HSE06 hybrid DFT run on MgHgZn2TeSe3 in Cm, -3% biaxial strain in the (001) plane finished: average electron effective mass = 0.13 m_e
rev-vdW-DF2 run on KOsO3 in Pm-3m finished: DOS within ~0.2 eV of EF = 0.624 states/eV per atom
r2SCAN meta-GGA run on Cs2RbTl3I6 in C2/m, -2.4% biaxial strain in the (001) plane finished: strain energy Es = 2.219 meV atom⁻¹, average in-plane stress (tensile positive) = -0.293 GPa
BEEF-vdW run on PdAu in Pm-3m finished: V/N = 17.3 Å^3/atom
HISS run on CuInTe2 in Pmn21, +3% biaxial strain in the (001) plane, other dimensions held finished: calculated bandgap = 0.67 eV; vs expt.: unstrained CuInTe2 (I-42d): band gap 0.95 eV
r2SCAN meta-GGA run on Ag2Al in Cmmm, +1% uniaxial strain along [010], other dimensions held finished: ⟨dNN⟩ = 2.795 Å, distance from aluminum to the closest atom in its first coordination shell = 2.785 Å, largest Al–ligand distance in the first coordination shell = 2.988 Å
GGA-PBEsol run on Zr2TiCrN4 in Imma finished: V/N = 10.3 Å^3/atom
PET-OMAD-S (machine-learned potential) run on CaAl2Te4 in I422, +3% biaxial strain in the (110) plane finished: V/N = 31.5 Å^3/atom
PBEsol+DMFT run on V3Fe2Pt in P3m1 finished: largest long-lived d-shell local moment in the paramagnetic state = 1.598 Bohr magnetons, max. instantaneous d moment = 2.311 Bohr magnetons, quasi-particle mass in units of the bare band mass = 2.088
PET-OMat-S (machine-learned potential) run on Pt2CoAl2 in I4/mmm finished: stiffness matrix element C11 = 170.1 GPa, stiffness matrix element C12 = 184.1 GPa, stiffness matrix element C13 = 107.3 GPa, stiffness matrix element C33 = 328.3 GPa, stiffness matrix element C44 = 77.12 GPa
MACE-MPA-0 (machine-learned potential) run on NdHgPO in R-3m finished: compression modulus = 79 GPa
TPSSh run on NaInAsH in P63mc finished: calculated minimum vertical band gap = 1.523 eV
DFT-LDA run on ZnLuAlSe4 in I-4, at 1 GPa finished: calculated minimum vertical band gap = 1.855 eV
WC run on Hf2Al in Cmcm finished: V/N = 19.5 Å^3/atom
r2SCAN meta-GGA run on Tl4SnSe8 in R3m, -2.25% uniaxial strain along [0001], other dimensions held finished: ⟨dNN⟩ = 2.696 Å, distance from selenium to the closest atom in its first coordination shell = 2.641 Å, largest Se–ligand distance in the first coordination shell = 2.919 Å
HSEsol run on IrCo2PdGa4 in C2 finished: magnetic moment per atom = 0.36 μB/atom
GGA-PBEsol run on YLuAl2O6 in P-3m1 finished: strong-absorption onset (α = 10 μm⁻¹) = 5.139 eV, optical reflectance for 589 nm light = 11.74 %, RI at 589 nm = 2.042, extinction coefficient κ (λ = 589 nm) = 0.000, RI at 193 nm = 2.598, extinction coefficient κ (λ = 193 nm) = 0.793
PET-OMat-S (machine-learned potential) run on FeCo6Sb in P4/mmm finished: compression modulus = 117 GPa
r2SCAN+D3(BJ) run on Sb3S3O2 in I4/mmm finished: unit cell dimension a = 3.819 Å, lattice constant c = 41.09 Å, calculated density = 5.468 g/cm3, ⟨dNN⟩ = 2.330 Å, distance from antimony to the closest atom in its first coordination shell = 2.267 Å, largest Sb–ligand distance in the first coordination shell = 2.712 Å
TPSSh run on BiZnPTe in R-3m finished: calculated bandgap = 0.95 eV
r2SCAN meta-GGA run on CSi5 in P3m1 finished: DOS within ~0.4 eV of EF = 0.077 states/eV per atom
r2SCAN meta-GGA run on Ba3Ta2CrO9 in P-3m1 finished: V/N = 13.3 Å^3/atom
HSE06+BSE run on BiTlF6 in R-3 finished: binding energy of the first direct exciton = 1.142 eV, lowest bright exciton energy = 3.315 eV, index of refraction at 589 nm (excitons included) = 1.956
rev-vdW-DF2 run on H4GeNBr3 in R3 (remark: doubtful: it relaxed to a cell whose proportions differ from the given one's by over 8%) finished: ΔHf = -0.66 eV atom⁻¹